First-principles data

1. V<sub>4</sub>AlS<sub>8</sub> (F-43m), substitutional Se impurity at the S site (Se<sub>S</sub>) (4-fold site), 1 out of 16: r²SCAN substitution energy -1.20 eV
2. TmSeO<sub>3</sub>Cl (Pnma), (010) slab, thickness t = 10.3 Å: PBEsol largest spin moment on one atom 1.808 μB
3. KB<sub>2</sub>SbO<sub>6</sub> (R-3), neutral Li interstitial (Li<sub>i</sub>), 40-atom simulation cell, with respect to the elemental phases: SevenNet-0 (machine-learned potential) defect formation energy -1.00 eV
4. MgMnTe2 (P-4m2): LDA (remark: not the ground state) volume 30.5 Å³ per atom
5. CsK<sub>4</sub>H<sub>5</sub> (C2/m): PBEsol bulk modulus 13 GPa
6. NbVO5 (Pmn21): LDA calculated widest gap near the Fermi level 1.877 eV, calculated gap between filled and empty levels 1.877 eV
7. Fe<sub>2</sub>Co<sub>2</sub>Ni (R3m), (11-20) slab, thickness t = 7.4 Å: HSE12s work function 3.89 eV
8. Ni<sub>6</sub>In<sub>2</sub>N (Fm-3m), substitutional Sn impurity at the In site (SnIn), 1 out of 8: HSE06 substitution energy -0.07 eV
9. La<sub>2</sub>AlSi (Amm2), (010) slab, thickness t = 11.2 Å: PBEsol work function 3.13 eV
10. BaZnAl<sub>3</sub>, (100) surface slab, ~13 Å thick, outermost Zn replaced by Mg: PBEsol density of states within about 0.2 eV of the Fermi level 0.439 states/eV per atom
11. Sr<sub>5</sub>O<sub>4</sub> (I4/m), (001) slab, thickness t = 10.4 Å: r2SCAN+D3(BJ)-ATM ionization potential 2.28 eV
12. La<sub>2</sub>RuSi (R3m), (11-20) slab, thickness t = 10.4 Å: MVS work function 2.93 eV
13. ruthenium monoboride (I4<sub>1</sub>md), (110) slab, thickness t = 4.0 Å: PET-MAD-S 1.6 (machine-learned potential) surface energy 3.42 J/m²
14. post-perovskite MgGeO3 (Cmcm): evGW0@r2SCAN calculated widest gap near the Fermi level 5.665 eV, calculated gap between filled and empty levels 5.665 eV [measured: MgGeO3 (Pbca): optical gap = 5.68 eV (polycrystal, 295 K, diffuse reflectance)]
15. Mg<sub>2</sub>AuZn<sub>3</sub> (R-3m): r2SCAN+SOC density of states within about 0.4 eV of the Fermi level 0.231 states/eV per atom
16. Pd<sub>2</sub>B (Pnnm), substitutional Al impurity at the Pd site (AlPd), 1 out of 16: PBEsol substitution energy 0.72 eV
17. SrAu<sub>2</sub>SiTe<sub>3</sub>Se (P1): r²SCAN density 6.418 g/cm³, mean distance to the nearest neighbour 2.550 Å, lattice constant a 6.796 Å, lattice constant b 6.816 Å, lattice constant c 7.055 Å, mean distance from Au to its 5 nearest neighbours 3.035 Å
18. Sc<sub>4</sub>In<sub>3</sub>AlN<sub>8</sub> (Pm), neutral Al antisite on the In site (AlIn) (site 2 of 3), cell size N<sub>atoms</sub> = 32: B3PW91 calculated widest gap near the Fermi level 2.546 eV, calculated gap between filled and empty levels 2.546 eV
19. Pt<sub>5</sub>Se<sub>9</sub>Te (Cm), isolated sheet, number of layers: 2: r2SCAN+D3(BJ) cleavage energy 0.47 J/m²
20. AlIn<sub>2</sub>GaTeSeS<sub>2</sub> (Pm): AM05 energy of formation -0.45 eV per atom
21. LaPd2GeSb (P4/nmm), (110) surface, 8.9 Å film: PBEsol work function 4.13 eV
22. Hf<sub>2</sub>AgS<sub>4</sub> (Fd-3m), substitutional Au impurity at the Ag site (AuAg), 25% Au-doped: r²SCAN lattice constant a 10.63 Å, mean distance from the doped site to its 4 nearest neighbours 2.453 Å, change in volume per atom -0.291 %
23. Hf<sub>2</sub>Sn<sub>2</sub>S<sub>7</sub>Se (P3m1), substitutional Pb impurity at the Sn site (PbSn) (next to 6 S), 1 out of 6: LDA (remark: doubtful: it includes the strain energy of another functional's geometry) substitution energy 1.31 eV
24. L12 Fe<sub>3</sub>Pt, substitutional As impurity at the Fe site (AsFe), 1 out of 24: HSE06 (remark: doubtful: the cells may differ in a second way, such as a distortion that only some of them made, so their differences needn't come from the stated change) density of states within about 0.4 eV of the Fermi level 0.365 states/eV per atom, spin polarisation near the Fermi level -39.98 %, net spin moment of the cell 76.13 μB, largest spin moment on one atom 3.487 μB